HgAl2Te4 (P-42m, No. 111) by PBEsol → mean atomic volume 31.7 Å3/atom
RuIn2 (Fddd, No. 70), P = 3 GPa by r²SCAN+SOC → mean atomic volume 17.9 Å3/atom
Pd2CuSn4 (R-3m, No. 166), P = 3 GPa by r²SCAN → mean atomic volume 20.2 Å3/atom
MgBeZn2S4 (R3m, No. 160) by LDA+U → mean atomic volume 17.8 Å3/atom
chalcopyrite CuInTe2 by PET-MAD-S 1.6 (machine-learned potential) → mean atomic volume 30.3 Å3/atom [lab value: volume = 29.33 Å³/atom (diffraction)]
NbWRu6Si4 (I4/mmm, No. 139), -1% [001] uniaxial strain by HSE06 → mean atomic volume 13.0 Å3/atom
V2MoRu (Fm-3m) by WC → mean atomic volume 13.7 Å3/atom
Ge3C (P63mc, No. 186) by r²SCAN → mean atomic volume 17.1 Å3/atom
HOF (P212121, No. 19), P = 2 GPa by HSE06+D3 → mean atomic volume 8.9 Å3/atom
Mg2Hg4Se5S (Cm, No. 8), biaxial ε∥ = -0.75%, (100) plane by BEEF-vdW → mean atomic volume 29.3 Å3/atom
Cd3Hg3Se2Te4 (Cm, No. 8), +2.4% [010] uniaxial strain by PBEsol → mean atomic volume 32.5 Å3/atom
RbCuAg2TeSe (Cm) by HSE06 → mean atomic volume 34.3 Å3/atom